DFT results

When Pb3SnTi2O9 [Cmmm, #65] is calculated with LAK (remark: doubtful), the effective mass of electrons is 3.68 m_0.

We ran DFT (r2SCAN) on Sn2GeTe3 [P-3m1] (-0.8% biaxial strain in the (10-10) plane) and found that its theoretical E_gap is 0.0 eV.

When H4FeMnO4 [P2/m, #10] is calculated with hybrid DFT (HSE06) (remark: not the ground state), the magnetization M is 0.9 Bohr magnetons per atom.

When Si3GeSn2 [I-4m2] is calculated with GFN1-xTB (tight binding) (remark: without LO-TO splitting), the ω_max(Γ) is 370 cm⁻¹.

We ran DFT (PBE) on ordered Mg0.5Cd0.25Zn0.25Te [Cm, #8] and found that its effective mass of electrons is 0.12 m_0.

When KH2PO3S [Cm, #8] is calculated with PET-OMat-S+D3(BJ) (machine-learned potential), the average volume per atom is 14 Å³/atom. In experiments on it, the volume is 14.40 Å³/atom (293 K, diffraction).

When ordered Sc0.25In0.5Ga0.25N [P3m1, #156] is calculated with WC, the effective mass of electrons is 0.14 m_0.

When Li2BiAsF12 [P-1] is calculated with SevenNet-l3i5 (machine-learned potential), the formation energy is -2.3 eV/atom.

We ran DFT (PBEsol) on ordered Sc0.8In0.2N [C2/m, #12] (+2% biaxial strain in the (001) plane) and found that its theoretical minimum direct energy gap is 1.247 eV.

When HfCr2CN2 [P-3m1, #164] (at 2 GPa) is calculated with DFT (PBEsol) (remark: doubtful), the density is 8.175 g/cm^3, the mean distance to the closest neighbouring atom is 1.934 Å and the ⟨d⟩ from the Cr site to its 4 NNs is 1.941 Å.

We ran GW (G0W0@PBE) on ordered Ge0.25Si0.75 [R3m, #160] (+4.5% biaxial strain in the (0001) plane, other dimensions held) and found that its theoretical minimum direct energy gap is 0.682 eV.

We ran DFT (r2SCAN) on ordered Zr0.25Ti0.75Si0.5Ge0.5 [Pm, #6] (-1.6% biaxial strain in the (010) plane) and found that its theoretical E_gap is 0.0 eV.

We ran PBE0@PBE on ordered HfGe0.5Si0.5O4 [I-4m2, #119] and found that its theoretical minimum direct energy gap is 7.624 eV.

We ran PET-OMat-S (machine-learned potential) on B6PSb5 [P3m1, #156] and found that its Hill shear modulus is 84.77 GPa, its VRH-averaged elastic modulus E is 200.3 GPa, its elastic modulus C11 is 222.9 GPa, its elastic modulus C12 is 50.93 GPa, its elastic modulus C13 is 37.86 GPa and its elastic modulus C33 is 245.4 GPa.

We ran DFT (r2SCAN) on MoSiC2 [P3m1] (+1.5% uniaxial strain along [0001]) and found that its average transverse strain is -0.330 %.

We ran DFT (r2SCAN) on HfTi2TaSi4 [Pmmm] (at 4 GPa) and found that its cell length a is 3.622 Å, its unit cell dimension b is 4.465 Å, its c-axis length is 7.496 Å, its density is 7.775 g/cm^3, its mean distance to the closest neighbouring atom is 2.582 Å and its shortest center-to-vertex distance in the Si coordination polyhedron is 2.549 Å.